Compound & Symmetry & experimental value & Functional & ΔE$_f$ [eV/atom] \\
\hline
orthorhombic SnCs$_2$As$_2$ & Ibam & - & DFT (PBE) & -0.5 \\
tetragonal Cr$_2$NdBaO$_6$ & P4/mmm & - & DFT (PBE) & -2.5 \\
monoclinic CrCo$_2$Te$_4$ & C2/m & - & DFT (r2SCAN) & -0.2 \\
orthorhombic LaFeO3 & Pnma & formation enthalpy = -1374 kJ/mol (298 K) & hybrid DFT (HSE06) & -2.7 \\